Simulation summary

BiPtSb (space group R3), silicon-on-antimony substitution (Si(Sb)) (site 2 of 2), 1 in 8 / rev-vdW-DF2 (remark: doubtful: it includes the strain energy of another functional's geometry) / substitution energy 0.29 eV
Ga2CO (space group R3m) / SevenNet-l3i5 (machine-learned potential) (remark: without LO-TO splitting) / highest optical phonon frequency at Γ 648 1/cm
LuScTa2O8 (space group P2) / PBE0 / calculated largest Eg near the Fermi energy 6.587 eV / calculated energy gap between occupied and unoccupied states 6.587 eV
Pt3PdAs8 (space group R-3) / r2SCAN / volumetric mass density 9.857 g/cm^3 / average nearest-neighbor distance 2.448 Å / lattice constant a 8.509 Å / c-axis length 10.41 Å / average distance from Pt to its 6 nearest neighbors 2.510 Å / average distance from Pd to its 6 nearest neighbors 2.514 Å
In2GaAlAs4 (space group Cm) / PET-OMAD-S (machine-learned potential) / bulk modulus 59 GPa
PbFe2ZrO6 (space group R3), neutral Pb-on-Fe antisite (site 2 of 2), 30-atom cell / PBE (remark: not the ground state) / total magnetization of the cell 23.71 μB / max. atomic spin moment ms 3.625 μB
SiGe3S4Se4 (space group P1) / PBEsol / calculated bandgap 1.37 eV
Ga2Te5 (digallium pentatelluride) (space group I4/m) / PBEsol / calculated smallest direct gap 0.735 eV [lab value: Ga2Te5 (I4/m): smallest direct gap 1.36 eV (film, optical absorption corrected for scattering)]
TiTaCN (space group R3m), Bi substituting for Ti, 1 in 13 / r2SCAN+D3(BJ) / density of states within about 0.4 eV of the Fermi energy 0.309 states/eV per atom
2H-TaS2 (space group P63/mmc), neutral H interstitial, 24-atom cell, Ta-rich / rev-vdW-DF2 / defect formation enthalpy ΔHf -0.49 eV
Sn2ZnMg3O8 (space group Pm) / r2SCAN / calculated bandgap 2.90 eV
lautite (CuAsS), nickel-on-copper substitution (Ni(Cu)), 1 in 8 / AM05 / density of states within about 0.4 eV of the Fermi energy 0.189 states/eV per atom
perovskite lanthanum scandate, (001) surface, 11.4 Å film / PBE / average nearest-neighbor distance 2.137 Å / film thickness t from the outermost nuclear positions 10.23 Å / shortest interatomic distance 1.985 Å
VO2 (vanadium dioxide), slab model of the (100) surface, about 11 Å thick, with Se for the outermost O / PBEsol / average nearest-neighbor distance 1.912 Å / distance between the outermost atomic planes 12.49 Å / shortest interatomic distance between a substituted site and the remainder of the film 2.420 Å
NiPd (space group R-3m) / PBE (remark: doubtful: it includes the strain energy of another functional's geometry) / formation energy per atom 0.10 eV atom⁻¹
Ga4AsSb3 (space group Amm2), neutral arsenic-on-antimony antisite defect (As(Sb)) (site 1 of 2), 32-atom cell / PBE / average outward movement of the atoms coordinating the defect site -0.126 Å / maximum displacement of a host atom from its unrelaxed position 0.130 Å
Ni7PdGe4Si4 (space group Pm), indium-on-germanium substitution (In(Ge)) (site 2 of 4), 25% In / PBE / lattice constant a 5.907 Å / unit cell dimension b 3.369 Å / c-axis length 11.06 Å / mean dopant–neighbour distance over the 8 closest atoms 2.669 Å / relative variation of the volume per atom 3.044 %
WTiO4 (space group P2/c) / MACE-MPA-0 (machine-learned potential) (remark: doubtful: it relaxed to a cell whose proportions differ from the given one's by over 8%; without LO-TO splitting) / highest optical phonon frequency at Γ 673 1/cm
4H-Cu (space group P63/mmc), (0001) surface, 6.2 Å film / LDA (VWN) (remark: doubtful) / density of states within about 0.2 eV of the Fermi energy 0.349 states/eV per atom
Al2Mg (space group P-3m1), neutral aluminum-on-magnesium antisite defect (Al(Mg)), 27-atom cell / r2SCAN (remark: doubtful) / density of states within about 0.4 eV of the Fermi energy 0.349 states/eV per atom
ZnNaAs (space group P4/nmm), neutral oxygen interstitial (O(i)), 24-atom cell, from the pure elements / revPBE+D3(BJ) (remark: doubtful: it includes the strain energy of another functional's geometry) / defect formation enthalpy ΔHf -1.33 eV
WGeSi (space group C2/m), arsenic-on-germanium substitution (As(Ge)), 1 in 12 / PBEsol / density of states within about 0.4 eV of the Fermi energy 0.211 states/eV per atom
MoWN2 (space group P3m1) / LDA (remark: without LO-TO splitting) / highest optical phonon frequency at Γ 742 1/cm
4H-silicon carbide, neutral carbon monovacancy (V(C)) (site 2 of 2), 32-atom cell, C-rich / PET-OMat-S (machine-learned potential) / defect formation enthalpy ΔHf 3.54 eV
Sn2GeSe6 (space group C2/m), two-dimensional (2D) nanosheet, 2 layers / HSE06+D3(BJ) / calculated smallest direct gap 0.869 eV
Ga4As3Sb (space group R3m) / PBEsol / calculated energy gap between occupied and unoccupied states 0.000 eV
ilmenite-type zinc metatitanate / PBE / lattice constant a 5.123 Å / c-axis length 14.05 Å / volumetric mass density 5.030 g/cm^3 / average nearest-neighbor distance 1.917 Å / average distance from Zn to its 6 nearest neighbors 2.151 Å [lab value: a = 5.077, c = 13.92 Å (ecandrewsite (ilmenite type), powder), density 5.12 g/cm³ (298 K)]
HgZnSe2 (space group P3m1), (11-20) surface, 6.2 Å film / PBE / calculated smallest direct gap 1.662 eV
zincite (zinc oxide), (10-10) surface, 11.2 Å film / PBE+D3(BJ)+U / ionization potential 6.18 eV [lab value: ionisation energy 7.82 eV ((10-10) face)]
HgYCsSe3 (space group Cmcm), (110) surface, 4.1 Å film / rev-vdW-DF2 / ionization potential 4.94 eV
MoWO6 (space group P4/n) / PBEsol / lattice constant a 5.211 Å / c-axis length 7.941 Å
Ga4ScAl3O12 (space group P1) / MACE-MPA-0 (machine-learned potential) / volume 10.8 Å3/atom